## HfWS2Te2 in #187
vdW-DF-C09 results
density of states within about 0.2 eV of the Fermi level: 0.461 states/eV per atom

## Ga4P2AsSb in Cm, +0.75% shear strain between [100] and [010]
DFT (PBE) results
energy relative to the unstrained cell: 0.126 meV/atom
shear stress: 0.246 GPa

## wurtzite CdSe, uniaxially strained by -1.5% along [11-20]
DFT (PBE) results
lowest optical phonon at the zone centre (negative if imaginary): 30.97 cm⁻¹

## cubic perovskite SrNbO3 in Pm-3m, -2.4% biaxial strain in the (001) plane
DFT (PBEsol) results
volume: 12.7 Å³/atom
observed: unstrained SrNbO3 (Pnma): volume 13.07 Å³/atom (diffraction)

## Cu2InGaTe4 in I-4, +1.5% uniaxial strain along [001]
DFT (PBEsol) results
energy relative to the unstrained cell: 0.773 meV/atom
uniaxial stress, positive in tension: 0.631 GPa

## Sn3Ge2 in #127, under uniaxial strain of +1% in the [110] direction, other dimensions fixed
DFT (r2SCAN) results
mean distance to the nearest neighbour: 3.010 Å
shortest distance from Ge to its first shell of neighbours: 2.996 Å

## WSTe in P-6m2, -2.4% biaxial strain in the (0001) plane
PBE+D3(BJ) results
lowest optical phonon at the zone centre (negative if imaginary): 31.28 cm⁻¹

## Al4SbAs3 in P-43m
DFT (PBE) results
formation energy: -0.38 eV/atom

## Sc2O3 in R3m
DFT (r2SCAN) results
theoretical smallest direct gap: 4.084 eV
observed: Sc2O3 (bixbyite, Ia-3): band gap 6.3 eV

## Cu2ZnSnSe4 in I-42m
HSEsol results
theoretical band gap: 0.54 eV
observed: Cu2ZnSnSe4 (kesterite, I-4): band gap 1.0 eV (approximate value)

## Al8P2As3Sb3 in #156
DFT (r2SCAN) results
theoretical smallest direct gap: 0.572 eV

## In2O3 in #148, +1.8% shear deformation between [0001] and [11-20]
DFT (PBEsol) results
energy relative to the unstrained cell: 0.634 meV/atom
shear stress: 0.858 GPa

## Co2PtNi2 in R-3m, -0.8% biaxial strain in the (0001) plane
DFT (PBEsol) results
density of states within about 0.2 eV of the Fermi level: 1.200 states/eV per atom
spin polarisation near the Fermi level: -73.09 %
largest spin moment on one atom: 1.765 μB
mean in-plane stress, positive in tension: -4.394 GPa

## PbTlI3 in #221
DFT (r2SCAN) results
electron effective mass: 0.17 m_e

## MnSiO3 in #161, pressure: 2.5 GPa
CHGNet 0.3.0 (machine-learned potential) results
volume: 9.0 Å³/atom
observed: MnSiO3 (P-1) at ambient pressure: volume 11.50 Å³/atom (diffraction)

## HgCd4S5 in #156, uniaxially strained by +0.8% along [0001]
DFT (PBEsol) results
electron effective mass: 0.08 m_e